{"compound": "Rh4As4Te3Se", "space_group": "R3", "method": "DFT (r2SCAN)", "cell volume per atom [Å3/atom]": 19}
{"compound": "monoclinic W3TaB4", "space_group": "Cm", "method": "MACE-MPA-0 (machine-learned potential)", "cell volume per atom [Å3/atom]": 11}
{"compound": "orthorhombic PtHfSi2", "space_group": "Pmn21", "method": "DFT (PBEsol)", "cell volume per atom [Å3/atom]": 15}
{"compound": "tetragonal CdIn3Mg4", "space_group": "P4/mmm", "method": "DFT (r2SCAN)", "cell volume per atom [Å3/atom]": 22}
{"compound": "Bi2InO4F", "space_group": "C2/m", "method": "DFT (r2SCAN)", "cell volume per atom [Å3/atom]": 14}
{"compound": "monoclinic WCl4", "space_group": "C2/m", "method": "rev-vdW-DF2", "cell volume per atom [Å3/atom]": 23}
{"compound": "Hg2STe", "space_group": "Fdd2", "method": "DFT (r2SCAN)", "cell volume per atom [Å3/atom]": 31}
{"compound": "tetragonal Co2PdIrSi2", "space_group": "P4mm", "method": "SevenNet-l3i5 (machine-learned potential)", "cell volume per atom [Å3/atom]": 13}
{"compound": "orthorhombic WZrSi", "space_group": "Fmmm", "method": "DFT (PBEsol)", "cell volume per atom [Å3/atom]": 17}
{"compound": "hexagonal Al3Ga2PtSc3", "space_group": "P-62m", "method": "DFT (PBEsol)", "cell volume per atom [Å3/atom]": 17}
{"compound": "tetragonal PdFeP", "space_group": "P4/nmm", "method": "DFT (r2SCAN)", "cell volume per atom [Å3/atom]": 13}
{"compound": "K2MnH6", "space_group": "Fm-3m", "method": "PET-OMat-S (machine-learned potential)", "cell volume per atom [Å3/atom]": 15}
{"compound": "La10Co2InSn", "space_group": "I4/mmm", "method": "DFT (r2SCAN)", "cell volume per atom [Å3/atom]": 30}
{"compound": "rhombohedral MoLiNa2O3F3", "space_group": "R3", "method": "DFT (LDA)", "cell volume per atom [Å3/atom]": 11}
{"compound": "inverse Heusler CoFe2Ge", "method": "MACE-MPA-0 (machine-learned potential)", "cell volume per atom [Å3/atom]": 12}
{"compound": "cubic HfSb", "space_group": "P213", "method": "hybrid DFT (HSE06)", "cell volume per atom [Å3/atom]": 22}
{"compound": "rhombohedral Cu2Ag5", "space_group": "R-3m", "method": "PET-OMat-S (machine-learned potential)", "cell volume per atom [Å3/atom]": 16}
{"compound": "orthorhombic Cr2Ti2N3", "space_group": "Fmmm", "method": "DFT (PBEsol)", "cell volume per atom [Å3/atom]": 9}
{"compound": "orthorhombic NiFeMo2Ti12", "space_group": "Cmmm", "method": "EAM (force field)", "cell volume per atom [Å3/atom]": 17}
{"compound": "Y3C2", "space_group": "R-3m", "method": "DFT (r2SCAN)", "cell volume per atom [Å3/atom]": 21}
{"compound": "orthorhombic In2Al2Cu2Fe", "space_group": "F222", "method": "PET-OMat-S (machine-learned potential)", "cell volume per atom [Å3/atom]": 16}
{"compound": "monoclinic SnGeS3", "space_group": "P21/c", "method": "r²SCAN+rVV10", "cell volume per atom [Å3/atom]": 24, "lab value": "volume = 24.47 Å³/atom (diffraction)"}
{"compound": "CdZn2HgTe4", "space_group": "I-4", "method": "hybrid DFT (HSE06)", "cell volume per atom [Å3/atom]": 32}
{"compound": "monoclinic AlRuCoNb2", "space_group": "C2/c", "method": "PET-OMat-S (machine-learned potential)", "cell volume per atom [Å3/atom]": 16}